First-principles data

According to DFT-PBE, TaIrSi (#62) has a mean atomic volume of 15 A^3/atom. In experiments on it, the volume is 14.64 Å³/atom (diffraction).
According to r²SCAN+U, K2MnNb6Cl18 (R-3) has a ρ of 3.54 g cm⁻³ and an energy relative to the most stable decomposition products of -3 meV per atom.
At the DFT-PBE level, LaCu2O4 (#15) shows a highest magnetic moment on any atom of 0.37 Bohr magnetons, a spontaneous magnetization of 0.00 T, a magnitude of the spin polarization at the Fermi level of 0.0 % and an energy gain of the FM state over the most stable alternative spin configuration of -1 meV per magnetic atom.
At the DFT-HSE06 level, NaAg3O2 (#72) shows a calculated band gap of 1.8 eV.